Calculated properties

| compound | symmetry | system | functional | remark | result | measured |
|---|---|---|---|---|---|---|
| zincblende BAs | - | - | TASK | - | mean electron mass 0.27 m_e | - |
| MoSeTe | - | sheet | LDA | doubtful | electron affinity 3.59 eV | - |
| Ti2ZrHfN2 | P2_1, monoclinic | ε_biax = -3.6% in the (010) plane | PET-OMat-S (machine-learned potential) | - | volume 13.9 Å³/atom | - |
| CaBSiN | P4/nmm, tetragonal | - | PET-OMAD-S (machine-learned potential) | - | lowest optical phonon at the zone centre (negative if imaginary) 120.0 cm⁻¹ | - |
| LiRbSO | P3m1, trigonal | - | SevenNet-0 (machine-learned potential) | without LO-TO splitting | top optical phonon 833 cm-1 | - |
| AlGa7N2As6 | R3, rhombohedral | - | PET-OMAD-S (machine-learned potential) | - | volume 17.9 Å³/atom | - |
| Ga | Cmce, orthorhombic | ε_biax = +2.4% in the (100) plane | PBE | without LO-TO splitting | top optical phonon 215 cm-1 | unstrained Ga (Cmce): highest zone-centre phonon 246 cm⁻¹ (Raman scattering) |
| WMo2Si6 | C222 | -0.5% biaxial strain in the (010) plane | PBEsol | - | energy relative to the unstrained cell 1.155 meV/atom; mean in-plane stress, positive in tension -2.682 GPa | - |
| TiZrPb2O6 | P4/mmm, tetragonal | - | r2SCAN | - | calculated smallest direct gap 2.032 eV | - |
| NiCuBaF7 | C2, monoclinic | - | PBE+U | - | volume 13.3 Å³/atom | - |
| Y2PTe2S | P-3m1, trigonal | at a pressure of 8 GPa | r2SCAN | - | change in volume -9.554 % | - |
| ScYSi2O7 | C2, monoclinic | ε_biax = +3.6% in the (001) plane | GW (G0W0@PBE) | - | calculated band gap 7.05 eV | - |